crystal & symmetry & system & measured & method & remark & result \\
\hline
MgCrO₃ & Cmcm & - & - & PBEsol+DMFT & - & largest lasting moment of a d shell in the paramagnet 1.917 μB; largest instantaneous moment of a d shell 2.279 μB \\
Pb2MgZnS4 & Pmmm & on the lattice of Pb2MgZnSe4 & - & DFT (r2SCAN) & - & density of states within about 0.2 eV of the Fermi level 0.101 states/eV per atom \\
HRhS₂ & Pmn2₁ & - & - & revPBE0 & - & calculated band gap 2.1 eV \\
RhSi₂ & Fm-3m & - & - & DFT (r2SCAN) & - & elastic constant C44 30.04 GPa; Poisson's ratio (Hill average) 0.449; longitudinal speed of sound in a polycrystal 5.794 km/s; transverse speed of sound in a polycrystal 1.756 km/s; elastic Debye temperature 241.6 K \\
InMo & P4/nmm & - & - & DFT (r2SCAN) & doubtful & mean Fermi velocity 5.177 10⁵ m/s \\
TaPt3 & Fm-3m & on the lattice of TaCu3 & - & DFT-PBEsol & - & density of states within about 0.2 eV of the Fermi level 0.657 states/eV per atom; mean Fermi velocity 4.813 10⁵ m/s \\
Sr2Zn3Ge5 & P-4m2 & - & - & WC & doubtful & density of states within about 0.2 eV of the Fermi level 0.344 states/eV per atom \\
Ru2Al2Co & R3m & - & - & DFT-PBEsol & - & density 7.873 g/cm³; mean distance to the nearest neighbour 2.526 Å; lattice constant a 2.711 Å; lattice constant c 31.31 Å; mean distance from the Al site to its 12 nearest neighbours 2.695 Å \\
AlB₄N₅ & I-4m2 & ε_biax = -1.5% in the (100) plane, all other strains zero & - & LAK & - & hole mass (harmonic mean over directions) 0.943 m_e; energy relative to the unstrained cell 9.467 meV/atom; mean in-plane stress, positive in tension -14.59 GPa \\
ordered V₃Ge₀.₅Si₀.₅ & Pm-3 & at a pressure of 6 GPa & - & DFT (r2SCAN) & - & lattice constant a 4.666 Å; density 6.642 g/cm³; mean distance to the nearest neighbour 2.363 Å \\
Ga2NSb & P3m1 & at 10 GPa & - & DFT (r2SCAN) & - & density 6.851 g/cm³; mean distance to the nearest neighbour 2.100 Å; shortest distance from N to its first shell of neighbours 1.895 Å; longest distance from N to its first shell of neighbours 1.952 Å; change in volume -12.63 % \\
Ba₂InO₃Br & P4/nmm & - & - & MS1 & - & hole mass (harmonic mean over directions) 0.863 m_e \\
bismuth oxide fluoride & R-3m & [1-100]–[0001] shear strain: +1.5% & - & r²SCAN+D3(BJ) & doubtful & hole mass (harmonic mean over directions) 1.659 m_e \\
C₈H₆F₃NO & P-1 & - & - & rVV10 & - & calculated smallest direct gap 3.391 eV \\
K₂Cd₂STeSe & Cm & ε_biax = +1.5% in the (001) plane, all other strains zero & - & CHGNet 0.3.0 (machine-learned potential) & - & energy relative to the unstrained cell 1.310 meV/atom; mean in-plane stress, positive in tension 0.408 GPa \\
rosiaite (lead metaantimonate) & - & ε_biax = -3% in the (0001) plane & unstrained PbSb2O6 (P-31m): volume = 14.54 Å³/atom (diffraction) & LAK & - & volume 15 Å³ per atom \\
Y₃Si₂C₂ & I4/mmm & - & - & DFT (r2SCAN) & - & lowest optical phonon at the zone centre (negative if imaginary) 61.86 cm⁻¹ \\
BaSrTe2O8 & P-3m1 & - & - & hybrid DFT (HSE06) & doubtful & hole mass (harmonic mean over directions) 4.137 m_e \\
Li₂CaAsP & I4mm & same cell size and shape as Li₂BaAsP & - & WC & - & density of states within about 0.2 eV of the Fermi level 0.159 states/eV per atom \\
KYIn₂Cl₆ & R3 & - & - & hybrid DFT (HSE06) & - & electron effective mass 0.90 electron masses \\
PbSn₂HgSe₄ & Imma & ordering with Imma symmetry, 62% of pairs unlike & - & HSEsol & - & calculated band gap 0.0 eV \\
VMnFeMg & F-43m & - & - & MACE-MPA-0 (machine-learned potential) & - & shear modulus (Hill average) 49.54 GPa; Young's modulus (Hill average) 130.0 GPa; elastic constant C11 171.3 GPa; elastic constant C12 87.58 GPa; elastic constant C44 55.45 GPa; Poisson's ratio (Hill average) 0.312 \\
Pb₃SnS₄ & C2/c & -0.5% strain applied along the [001] axis & - & HSE03 & - & calculated band gap 0.3 eV \\
alpha-titanium(III) chloride & R-3 & same cell size and shape as CrCl₃ & - & DFT (LDA) & - & magnetic moment 0.2 μB per atom \\
Y2Ru2O7 & Fd-3m & -2% biaxial strain in the (001) plane & - & DFT (r2SCAN) & doubtful & energy relative to the unstrained cell 11.32 meV/atom \\
AlBAs₂ & R3m & - & - & DFT-PBEsol & - & formation energy 0.0 eV per atom \\
Sc2MnPt9 & I4/mmm & I4/mmm order with 67% unlike pairs & - & DFT (r2SCAN) & not the ground state & formation energy -0.9 eV per atom \\
NbV₂CrN₄ & Cmmm & - & - & hybrid DFT (HSE06) & doubtful & magnetic moment 0.1 μB per atom \\
Ta2SiGe3 & C2 & - & - & DFT-PBEsol & - & density of states within about 0.2 eV of the Fermi level 0.378 states/eV per atom \\
Mo2S3 & P21/m & +1.5% uniaxial strain along [010] & unstrained Mo2S3 (P21/m): density = 5.91 g/cm³ (288 K) & DFT (r2SCAN) & - & lattice constant a 6.126 Å; lattice constant b 3.254 Å; lattice constant c 8.659 Å; density 5.685 g/cm³; mean distance to the nearest neighbour 2.383 Å; shortest distance from S to its first shell of neighbours 2.321 Å \\
BZO & I4/mcm & [110]–[001] shear strain: +6.75% & unstrained BaZrO3 (perovskite, Pm-3m): band gap = 5.0 eV (powder, optical spectroscopy) & BLYP & - & calculated band gap 2.9 eV \\
Mn6GaGe & P4/mmm & - & - & rVV10 & not the ground state; without LO-TO splitting & highest zone-center phonon 299 cm⁻¹ \\